Simulation summary

Sb2Se2Te (space group R3m, rhombohedral)
functional: HSE06@PBE
remark: doubtful: the step to a band edge, which was taken from another method's bands, may not hold here
calculated smallest direct gap: 0.210 eV

Hf3NbN4 (space group Pm-3m, cubic)
functional: LAK
density of states within about 0.4 eV of the Fermi level: 0.384 states/eV per atom

Sc2AlIn3N6 (space group P2/m)
functional: r2SCAN meta-GGA
electron effective mass: 0.16 m_e

mohite (dicopper tin trisulfide), (010) surface plane, 11.4 Å film
functional: HSE06 hybrid DFT
calculated band gap: 0.97 eV

Mg4ZnO5 (space group I4/mmm)
functional: GGA-PBEsol
electron effective mass: 0.34 m_e

Sc3AlInN5 (space group Cmcm)
functional: GGA-PBE
formation energy: -1.22 eV/atom

HfTiV2Zn12 (space group I4/mmm, tetragonal)
functional: PBE+D3(BJ)
density of states within about 0.4 eV of the Fermi level: 0.566 states/eV per atom
highest zone-centre vibration of the computed cell: 277.1 cm⁻¹

WVO4 (space group P2_1, monoclinic)
functional: r2SCAN meta-GGA
density of states within about 0.4 eV of the Fermi level: 0.393 states/eV per atom

tetragonal chromium monoboride(110) (space group I4_1/amd, tetragonal), 4.1 Å film
functional: revPBE
remark: doubtful
work function: 4.93 eV
experimental value: CrB (Cmcm): work function 3.02 eV (extrapolated to 0 K from linear high-temperature dependence)

t-hafnium oxide(101), 11.9 Å film
functional: DFT-LDA
ionization potential: 7.07 eV

Ba4SeS3 (space group Pm-3m, cubic)
functional: PET-OMat-S (machine-learned potential)
volume: 34.6 Å³/atom

Al3N2As (space group Imm2, orthorhombic), V_{As} (q = 0), 30-atom cell
functional: PBE+D3
density of states within about 0.4 eV of the Fermi level: 0.108 states/eV per atom

NiZnSn2 (space group P-3m1), (10-10) surface, 14.4 Å film
functional: GGA-PBEsol
surface energy: 0.96 J/m2

zinc-blende gallium arsenide
functional: r2SCAN meta-GGA
volume: 22.8 Å³/atom
experimental value: volume 22.59 Å³/atom (diffraction)

Ni3CuSn2(11-20) (space group P-6m2, hexagonal), 4.3 Å film
functional: r2SCAN meta-GGA
remark: doubtful: it includes the strain energy of another functional's geometry
surface energy: 0.96 J/m2

Ga5AsSb4 (space group Imm2, orthorhombic)
functional: MACE-MPA-0 (machine-learned potential)
formation energy: -0.18 eV/atom